Simulation summary

r²SCAN+D3(BJ) gives W2SeTe3 (Pm) (+2.25% biaxial strain in the (001) plane, other dimensions held) a mean distance to the nearest neighbour of 2.665 Å, a shortest distance from W to its first shell of neighbours of 2.526 Å and a longest distance from W to its first shell of neighbours of 2.889 Å.
HSE06+D3 predicts that Br2ClTi (Amm2) (+0.5% biaxial strain in the (100) plane) has a calculated smallest direct gap of 1.709 eV, an energy relative to the unstrained cell of -0.238 meV/atom and a mean in-plane stress, positive in tension of 0.084 GPa.
OFR2 gives CsCl-type CdTe a density of states within about 0.2 eV of the Fermi level of 0.771 states/eV per atom and a mean Fermi velocity of 7.097 10⁵ m/s.
PET-OMat-S (machine-learned potential) gives HfNb2TaW4 (C2/m) a volume of 17.4 Å³ per atom.
GGA-PBEsol gives AlCuPtRu (F-43m) (remark: doubtful) a density of states within about 0.2 eV of the Fermi level of 1.202 states/eV per atom and a largest spin moment on one atom of 0.426 μB.
HSE06+D3(BJ) predicts that C32H22Br2O2 (P-1) has a calculated smallest direct gap of 3.794 eV.
HSE predicts that O1-NiO2 (P-3m1) (remark: doubtful: it includes the strain energy of another functional's geometry) has a formation energy of -0.66 eV per atom.
HSE predicts that Sr3PbHf2O9 (P-3m1) has an onset of strong absorption (10 per μm) of 5.330 eV, a reflectance at 589 nm of 10.87 %, a refractive index at 589 nm of 1.984, an extinction coefficient at 589 nm of 0.000, a refractive index at 193 nm of 2.185 and an extinction coefficient at 193 nm of 0.209.
r²SCAN gives Mg7MnO8 (P4/mmm) (+1% uniaxial strain along [110]) a calculated band gap of 1.05 eV.
r²SCAN predicts that HfPt6Y (P4/mmm) has a density of 17.96 g/cm³, a mean distance to the nearest neighbour of 2.822 Å, a lattice constant a of 4.053 Å, a lattice constant c of 8.090 Å and a mean distance from the Hf site to its 12 nearest neighbours of 2.827 Å.
revTPSS gives beta-O3Te (-2.4% uniaxial strain along [0001]) a calculated smallest direct gap of 1.859 eV.
MACE-MPA-0 (machine-learned potential) predicts that AlSi2Ti2 (Immm) has a volume of 14.8 Å³ per atom.
PET-MAD-S 1.6 (machine-learned potential) gives InS2Y (R-3m) a lowest optical phonon at the zone centre (negative if imaginary) of 47.53 cm⁻¹.
GFN1-xTB (tight binding) predicts that Ag9Cu (C2/m) has a volume of 18.5 Å³ per atom.
PET-OMAD-S (machine-learned potential) gives IrTi5 (P4/mmm) a shear modulus (Hill average) of 44.34 GPa, a Young's modulus (Hill average) of 118.7 GPa, an energy relative to the C2/m structure of 61.69 meV/atom, a Poisson's ratio (Hill average) of 0.339, a longitudinal speed of sound in a polycrystal of 4.906 km/s and a transverse speed of sound in a polycrystal of 2.424 km/s.
PET-OMat-S (machine-learned potential) predicts that LaCoNb2O7Br (P4/mmm) (+0.75% biaxial strain in the (001) plane) has an energy relative to the unstrained cell of 1.060 meV/atom and a mean in-plane stress, positive in tension of 1.466 GPa.
r²SCAN predicts that AlGe3Ni4Y2 (P-4m2) (-3% uniaxial strain along [100]) has a lattice constant c of 10.04 Å, a density of 7.018 g/cm³, a mean distance to the nearest neighbour of 2.485 Å, a shortest distance from Y to its first shell of neighbours of 3.010 Å, a longest distance from Y to its first shell of neighbours of 3.236 Å and a mean transverse strain of 0.927 %.
GGA-PBEsol gives Al2B2Fe2Pd (Cmmm) (-0.8% biaxial strain in the (001) plane) a density of states within about 0.2 eV of the Fermi level of 0.439 states/eV per atom, a spin polarisation near the Fermi level of -0.08 %, a largest spin moment on one atom of 1.025 μB, an energy relative to the unstrained cell of 1.619 meV/atom and a mean in-plane stress, positive in tension of -3.141 GPa.
TM gives CrN5W3Zr (R3m) a magnetic moment of 0.28 μB per atom.
vdW-DF-cx gives Zr4C2PSe (P-6m2) (on the lattice of Ti4C2PSe) a density of states within about 0.2 eV of the Fermi level of 0.348 states/eV per atom.
r²SCAN gives Ag2HfSO6 (Fm-3m) an electron effective mass of 0.33 electron masses.
evGW0@r²SCAN predicts that Cl3NaSn (Cm) has a calculated smallest direct gap of 5.513 eV.
MS0 gives Mn2Mg5Ga (Pbam) (remark: doubtful: it includes the strain energy of another functional's geometry) a formation energy of 0.05 eV per atom.
HSE gives HfO2 (Pca21) (+3.38% shear strain between [010] and [001]) a calculated smallest direct gap of 6.338 eV, an energy relative to the unstrained cell of 3.959 meV/atom and a shear stress of 3.372 GPa. As measured, unstrained HfO2 (monoclinic, P21/c) has a smallest direct gap of 5.61 eV (powder, 300 K, diffuse reflectance).